Task: estimate the r2SCAN (on a learned potential's structures, which DFT didn't relax again where its forces were small, with any size correction from that potential's own relaxations) result for CaTi₂O₅ (space group Pmmn).
Answer: migration barrier for interstitial Cu along the easiest path 0.086 eV

Q: What does DFT (r2SCAN) give for Zn₂Sn₂SbAs₃ (space group C2)?
A: The electronic permittivity by r2SCAN is 15.49.

Task: estimate the DFT (r2SCAN) result for Fe₁₄ZnGe (space group Cmmm).
Answer: net moment 2.28 μB per atom

Task: estimate the r2SCAN+rVV10 result for CaCu₃Se₃ (space group R3̄).
Answer: energy of the cheapest swap of two unlike atoms 1.83 eV

Q: What does DFT (r2SCAN) give for ErNiAl4 (space group Cmcm)?
A: The volume is 16.8 Å³ per atom.

Task: estimate the DFT (r2SCAN) result for Mg2Rh4GaGe (space group P4/mmm).
Answer: energy of formation -0.71 eV per atom

Q: What does DFT (r2SCAN) give for rubidium cyanate (RbOCN) (space group Ima2)?
A: The net moment is 0.00 μB per atom.

Q: What does DFT (r2SCAN) give for Cs₂LiPSe₄ (space group Fddd)?
A: The density is 3.71 g/cm³, the energy above competing phases is -30 meV/atom and the cohesive energy is 3.12 eV/atom.

Task: estimate the r2SCAN+rVV10 result for La2NI2 (space group R-3m).
Answer: bulk modulus 34 GPa

Q: What does DFT (r2SCAN) give for R-niobium pentoxide (remark: no self-trapped carrier was found)?
A: The electron self-trapping energy is 0.00 eV and the self-trapping energy of an electron on a metal or metalloid is 0.00 eV.

Q: What does DFT (r2SCAN) give for the (111̄) surface of Mg₄Al₃Cr₄AsS₁₆ (space group P2/m) (remark: may be polar)?
A: The surface energy is 0.84 J/m².

Q: What does DFT (r2SCAN) give for TcFe5Ga4 (space group Pmmm)?
A: The net moment is 0.00 μB per atom.

Q: What does DFT (r2SCAN) give for the (211) surface of Ag3Sn2Si3P6 (space group I-43m) (remark: may be polar)?
A: The surface energy is 0.90 J/m².

Task: estimate the DFT (r2SCAN) result for a neon interstitial in Rh₇B₃ (space group P6₃mc).
Answer: binding energy of one added Ne atom -5.76 eV, volume that one added Ne atom takes up 15.3 Å³ and change of the cell's net moment with one Ne atom added 0.00 μB

Experiment gives NaTaO3 (Pnma) a volume of 12.54 Å³/atom (diffraction).
Task: estimate the DFT (r2SCAN) result for sodium tantalate (NaTaO₃) (space group R3c).
Answer: volume 11.8 Å³ per atom

Q: What does DFT (r2SCAN) give for TiSn₂O₆ (space group Cmmm)?
A: The shear modulus is 104 GPa and the Young's modulus is 269 GPa.

Q: What does r2SCAN+rVV10 give for NaTmTe₂ (space group R3̄m)?
A: The volume is 30.3 Å³ per atom.

Task: estimate the DFT (r2SCAN) result for Ca₃Pd₆Bi₅ (space group Immm).
Answer: energy of formation -0.60 eV per atom

Task: estimate the DFT (r2SCAN) result for the (110) surface of Mg₂CdZnSe₄ (space group Pmn2₁).
Answer: surface energy 0.42 J/m²

Task: estimate the DFT (r2SCAN) result for the (112̄) surface of CaTiF₅ (space group C2/c).
Answer: ionization potential 3.82 eV

Q: What does r2SCAN+D4 give for Ge₄Te₃Se (space group P1̄)?
A: The calculated band gap of a free layer is 1.04 eV.

Task: estimate the DFT (r2SCAN) result for Ba₄Ir₂O₉ (space group P6̄2m) (remark: the magnetic order is undecided).
Answer: largest atomic moment 0.87 μB, magnetisation 0.00 T and lead of parallel spins over the best other order -1 meV per magnetic atom

Task: estimate the DFT (PBEsol) result for ScHf₂N₂ (space group Immm).
Answer: density 10.39 g/cm³, energy above competing phases 83 meV/atom and states at Fermi level 0.50 per eV per atom

Q: What does DFT (r2SCAN) give for a neutral O vacancy in BiNi2InO6 (space group R3) (O-rich)?
A: The defect formation energy is 1.86 eV.